DFT results

formula & space group & system & measured & functional & result \\
\hline
CaC2-type LaC$_{2}$ & - & under uniaxial strain of -1% in the [110] direction & - & DFT (PBEsol) & density of states within about 0.2 eV of the Fermi energy 0.332 states/eV per atom; average v$_{F}$ 7.381 10⁵ m/s; polarization-averaged intraband plasma energy 5.835 eV; direction-averaged ρλ 12.06 10⁻¹⁶ Ω m²; elastic strain energy 0.883 meV atom⁻¹; longitudinal stress in uniaxial tension (+) or compression (−) -1.755 GPa \\
WC-type TaC & P$\bar{6}$m2 & - & TaC (Fm-3m): plasma energy 7.9 eV (fit to optical phase data) & r2SCAN meta-GGA & density of states within about 0.2 eV of the Fermi energy 0.783 states/eV per atom; average v$_{F}$ 3.814 10⁵ m/s; polarization-averaged intraband plasma energy 5.509 eV; unscreened plasma energy in the basal plane 6.003 eV; c-axis unscreened plasma energy 4.355 eV; direction-averaged ρλ 7.107 10⁻¹⁶ Ω m² \\
MoVC & P3m1 & in the TaVC lattice & - & r2SCAN meta-GGA & density of states within about 0.2 eV of the Fermi energy 0.524 states/eV per atom; average v$_{F}$ 4.467 10⁵ m/s; arithmetic mean of the Voigt and Reuss shear moduli 128.1 GPa; Young's modulus E in the Hill approximation 312.2 GPa; elastic constant C$_{11}$ 419.3 GPa; elastic constant C$_{12}$ 74.60 GPa \\
LiNi2Si & Fm-3m & on the lattice of LiCu2Si & - & DFT (PBEsol) & density of states within about 0.2 eV of the Fermi energy 0.643 states/eV per atom; average v$_{F}$ 4.798 10⁵ m/s; largest single-site spin moment (m$_{max}$) 0.000 Bohr magnetons \\
delta-TiN & - & - & plasma energy 7 eV & RPBE & density of states within about 0.2 eV of the Fermi energy 0.442 states/eV per atom; average v$_{F}$ 6.798 10⁵ m/s; polarization-averaged intraband plasma energy 7.489 eV; direction-averaged ρλ 6.142 10⁻¹⁶ Ω m² \\
α-Ti & P6$_{3}$/mmc & P = 4.5 GPa & Ti (P63/mmc) at ambient pressure: plasma energy 2.52 eV (Drude fit by eye to infrared optical constants) & r2SCAN meta-GGA & density of states within about 0.2 eV of the Fermi energy 0.870 states/eV per atom; polarization-averaged intraband plasma energy 4.025 eV; unscreened plasma energy in the basal plane 3.957 eV; c-axis unscreened plasma energy 4.159 eV; direction-averaged ρλ 11.79 10⁻¹⁶ Ω m²; product of resistivity and electron mean free path in the ab plane 12.82 10⁻¹⁶ Ω m² \\
ZrMoC$_{2}$ & P$\bar{6}$m2 & - & - & DFT (PBEsol) & density of states within about 0.2 eV of the Fermi energy 0.200 states/eV per atom; average v$_{F}$ 4.361 10⁵ m/s; arithmetic mean of the Voigt and Reuss shear moduli 147.3 GPa; Young's modulus E in the Hill approximation 378.6 GPa; elastic constant C$_{11}$ 508.1 GPa; elastic constant C$_{12}$ 191.8 GPa \\
ScAuAl & P63mc & - & - & DFT (PBEsol) & density of states within about 0.2 eV of the Fermi energy 0.570 states/eV per atom; arithmetic mean of the Voigt and Reuss shear moduli 56.63 GPa; Young's modulus E in the Hill approximation 144.1 GPa; elastic constant C$_{11}$ 235.9 GPa; elastic constant C$_{12}$ 93.39 GPa; elastic constant C$_{13}$ 66.84 GPa \\